Simulation summary

| Compound | Symmetry | Case | Method | Remark | Calculated band gap [eV] | expt. |
|---|---|---|---|---|---|---|
| Na2PdH2 | I4/mmm | - | DFT-PBEsol | - | 0.00 | - |
| antifluorite Na2O | - | - | GW (G₀W₀@PBE) | - | 3.70 | - |
| hexagonal ScAgO2 | #194 | - | DFT-HSE06 | - | 3.69 | ScAgO2 (R-3m): optical gap = 3.8 eV (powder, diffuse reflectance) |
| trigonal Rb2Sb2Al2O7 | #164 | - | rev-vdW-DF2 | - | 3.49 | - |
| perovskite MgCNi3 | - | - | DFT-r2SCAN | - | 0.00 | band gap = 0 eV (perovskite, a metal, no gap) |
| zinc-blende AlAs | #216 | at 3 GPa | HSE06@PBE | - | 2.04 | AlAs (F-43m) at ambient pressure: band gap = 2.2 eV (0 K) |
| rhombohedral Al4C3 | R-3m | at 16 GPa | LDA (VWN) | - | 1.29 | Al4C3 (R-3m) at ambient pressure: band gap = 3.0 eV (approximate value) |
| cubic antiperovskite K3AuO | - | (001) in-plane biaxial strain of -1.5%, no out-of-plane cell relaxation | DFT-r2SCAN | - | 0.65 | - |
| Na4BrCl3 | Pm-3m | - | rSCAN | - | 5.62 | - |
| trigonal GaAl2N3 | #156 | - | rSCAN | - | 3.57 | GaAl2N3 (alloy, P63mc): band gap = 4.87 eV (film, optical transmittance and reflectance) |
| Zr2N2S | P-3m1 | +3% biaxial strain in the (0001) plane | DFT (LDA) | - | 0.56 | Zr2N2S (P63/mmc): optical gap = 2.9 eV (film, nanostructure, 99 nm, ellipsometry) |
| antifluorite Na2Se | #225 | - | GW (G₀W₀@PBE) | - | 3.69 | - |
| zinc-blende AlP | #216 | - | optB86b-vdW | - | 1.61 | band gap = 2.45 eV (300 K, indirect absorption edge) |
| tetragonal NaZnSb | #129 | - | DFT (LDA) | - | 0.00 | - |
| cubic BaCl2 | #225 | keeping the SrCl2 lattice | DFT-PBEsol | - | 5.49 | - |
| cubic Li3Bi | - | - | HSE06@PBE | - | 0.82 | band gap = 0.7 eV (thermal gap) |
| rock-salt SnTe | Fm-3m | - | r²SCAN0 | doubtful: the step to a band edge, which was taken from another method's bands, may not hold here | 0.00 | band gap = 0.18 eV |
| rhombohedral HfTiWC2 | #160 | - | DFT-r2SCAN | - | 0.00 | - |
| CdHgS2 | P3m1 | - | r²SCAN+D3(BJ) | - | 0.59 | - |
| delafossite CuAlO2 | R-3m | +1% biaxial strain in the (0001) plane | DFT-PBEsol | - | 1.93 | - |
| C54 TiSi2 | - | ε_[010] = +0.75%, uniaxial | DFT-r2SCAN | - | 0.00 | unstrained TiSi2 (Fddd): band gap = 0 eV (a metal, no gap) |
| HP3-SiS2 | - | -3% biaxial strain parallel to (001) | GW (G₀W₀@PBE) | - | 4.05 | - |
| tetragonal YLuNi2Sb2 | #115 | - | PBE0 | - | 1.16 | - |
| hexagonal close-packed Lu | - | +3% biaxial strain parallel to (0001) | DFT-PBE | - | 0.00 | unstrained Lu (P63/mmc): band gap = 0 eV (a metal, no gap) |
| YNiSb | F-43m | - | rSCAN | - | 0.40 | - |
| trigonal ordered Sc0.5In0.5N | #156 | - | DFT-PBE | - | 1.37 | - |
| 3C-SiC | - | - | HSE06@PBE | - | 2.26 | band gap = 2.3 eV (3C, indirect) |
| zinc-blende ZnS | - | -3% biaxial strain parallel to (001) | DFT-PBEsol | - | 2.10 | unstrained ZnS (zincblende, F-43m): band gap = 3.54 eV (300 K, direct) |
| hcp Ag | P63/mmc | - | rSCAN | - | 0.00 | Ag (phase not stated): band gap = 0 eV (a metal, no gap) |
| BeZrSi | P63/mmc | - | HSEsol | - | 0.00 | - |
| tetragonal InBN2 | #115 | (001) in-plane biaxial strain of -3%, no out-of-plane cell relaxation | GW (G₀W₀@PBE) | - | 1.65 | - |
| CdCl2-type CdBr2 | #166 | (0001) in-plane biaxial strain of +2.4%, no out-of-plane cell relaxation | r²SCAN+D3(BJ) | - | 3.19 | unstrained CdBr2 (R-3m): optical gap = 4.96 eV (lowest exciton absorption band) |